Within HSEsol, neutral Ni on the Ga site (NiGa) (4-fold site) in Ga3InLa2Ni4 [P-4m2] (30-atom cell) is found to have a density of states within about 0.4 eV of the Fermi level of 0.566 states/eV per atom. Within r2SCAN, a neutral Ta-on-W antisite in TaWMo3N5 [P3m1] (40-atom cell) is found to have a density of states within about 0.4 eV of the Fermi level of 0.437 states/eV per atom. Within r2SCAN, a neutral interstitial H atom (H_i) in Ag9Cu3Sn4 [Pm] (32-atom cell) (remark: doubtful: the k-mesh, or the interpolation on it, may be too coarse) is found to have a density of states within about 0.4 eV of the Fermi level of 0.268 states/eV per atom. Within HSEsol, N substituting for O (NO) (site 2 of 3) in Ba2Ir3O8 [C2/m] (1 in 16) (remark: doubtful: the average over energy may be far from the value at the Fermi level itself, and can even change the other way) is found to have a density of states within about 0.4 eV of the Fermi level of 0.187 states/eV per atom. Within r2SCAN, Ge2PtTi2 [P4/mbm] is found to have a density of states within about 0.4 eV of the Fermi level of 0.653 states/eV per atom, a shear modulus (Hill average) of 78.53 GPa, a Young's modulus (Hill average) of 202.8 GPa, an elastic constant C11 of 276.6 GPa, an elastic constant C12 of 132.8 GPa and an elastic constant C13 of 115.9 GPa. Within LDA, InLaRh [P31m] is found to have a density of states within about 0.4 eV of the Fermi level of 0.746 states/eV per atom. Se substituting for N (SeN) in Z phase (CrNNb) (1 in 8) was studied in PBEsol, where its density of states within about 0.4 eV of the Fermi level equals 0.452 states/eV per atom. Sc6Ge2PS3 [P-1] was studied in LDA, where its density of states within about 0.4 eV of the Fermi level equals 0.275 states/eV per atom. AgIn2Ni3 [P-6m2] was studied in OFR2, where its density of states within about 0.4 eV of the Fermi level equals 0.751 states/eV per atom. Within TM, Ti substituting for Pd (TiPd) in MnP-type PdSi [Pnma] (1 in 16) is found to have a density of states within about 0.4 eV of the Fermi level of 0.346 states/eV per atom. Within r2SCAN, FeAl [Pm-3m] is found to have a density of states within about 0.4 eV of the Fermi level of 1.036 states/eV per atom, a spin polarisation near the Fermi level of -78.90 % and a largest spin moment on one atom of 0.867 μB. Experiment gives it an ordered moment of 0 μB (for Fe). Neutral Cu on the Sn site (CuSn) in CuNi2Sn [P4/mmm] (32-atom cell) was studied in r2SCAN, where its density of states within about 0.4 eV of the Fermi level equals 0.473 states/eV per atom. A neutral N interstitial in La2Cr2C3 [C2/m] (28-atom cell) was studied in r2SCAN+SOC, where its density of states within about 0.4 eV of the Fermi level equals 0.625 states/eV per atom. A neutral Te-on-Sc antisite (next to 1 As, 2 Ge and 3 Te) in Sc6GeAs2Te3 [P-1] (36-atom cell) was studied in LDA, where its density of states within about 0.4 eV of the Fermi level equals 0.398 states/eV per atom. delta-AuSn was studied in HSEsol, where its density of states within about 0.4 eV of the Fermi level equals 0.292 states/eV per atom. A neutral vacancy on the Ta sublattice (VTa) (next to 3 C and 3 N) in CNNbTa [P3m1] (48-atom cell) was studied in r2SCAN+SOC, where its density of states within about 0.4 eV of the Fermi level equals 0.345 states/eV per atom. Within OFR2, Al5N2PSb2 [Imm2] is found to have a density of states within about 0.4 eV of the Fermi level of 0.210 states/eV per atom. Sr substituting for Y (SrY) (12-fold site) in CuInY4 [P21/m] (1 in 16) was studied in r2SCAN, where its density of states within about 0.4 eV of the Fermi level equals 0.872 states/eV per atom. Within PBEsol, neutral Al on the Ti site (AlTi) in AlPt2Ti [P4/mmm] (under -1% of biaxial strain in the (001) plane, 48-atom cell) is found to have a density of states within about 0.4 eV of the Fermi level of 0.655 states/eV per atom. Hf substituting for W (Hf_W) in GeSi3VW [Amm2] (1 in 6) was studied in LDA, where its density of states within about 0.4 eV of the Fermi level equals 0.329 states/eV per atom. Cd substituting for Mg (site 7 of 7) in Mg14ZrAl [Amm2] (1.79% Cd) was studied in MS-B86bl, where its density of states within about 0.4 eV of the Fermi level equals 0.469 states/eV per atom. Within optPBE-vdW, Se substituting for As in AsP3 [R3m] (1 in 16) is found to have a density of states within about 0.4 eV of the Fermi level of 0.205 states/eV per atom. Neutral Cu on the Pd site (CuPd) (4-fold site) in CuO6Pd3 [Cmmm] (30-atom cell) was studied in PBEsol, where its density of states within about 0.4 eV of the Fermi level equals 0.346 states/eV per atom. Neutral S on the Se site (SSe) (site 1 of 4) in NbS2Se2W [Cm] (24-atom cell) was studied in vdW-DF3-opt1, where its density of states within about 0.4 eV of the Fermi level equals 0.458 states/eV per atom. Within mTASK, neutral Nb on the Mo site (NbMo) (site 1 of 6) in Al4Mo11Nb [Amm2] (32-atom cell) is found to have a density of states within about 0.4 eV of the Fermi level of 0.347 states/eV per atom. Within HSEsol, Ti substituting for W (TiW) (site 1 of 2) in C5MoW4 [P-6m2] (1 in 16) is found to have a density of states within about 0.4 eV of the Fermi level of 0.181 states/eV per atom. Within OFR2, B2CRh2Th [I4/mmm] is found to have a density of states within about 0.4 eV of the Fermi level of 0.223 states/eV per atom. Within TM, Ta substituting for Nb (TaNb) in NbRu2Ti [P4/mmm] (1 in 8) (remark: doubtful: the cells may differ in a second way, such as a distortion that only some of them made, so their differences needn't come from the stated change) is found to have a density of states within about 0.4 eV of the Fermi level of 0.742 states/eV per atom. Zn substituting for Ni (ZnNi) (11-fold site) in As4CaNi6 [P-6m2] (1 in 18) was studied in r2SCAN, where its density of states within about 0.4 eV of the Fermi level equals 0.546 states/eV per atom. Within HSE12s, Cu4Ge4Sc3 [C2/m] is found to have a density of states within about 0.4 eV of the Fermi level of 0.182 states/eV per atom. Within HSE06, neutral Se on the Te site (SeTe) in CuSe2Te2 [P-1] (30-atom cell) is found to have a density of states within about 0.4 eV of the Fermi level of 0.300 states/eV per atom. Within r2SCAN+SOC, Bi substituting for Se (BiSe) (next to 1 Mo and 2 W) in MoSe8TiW2 [Pmm2] (1 in 16) is found to have a density of states within about 0.4 eV of the Fermi level of 0.403 states/eV per atom.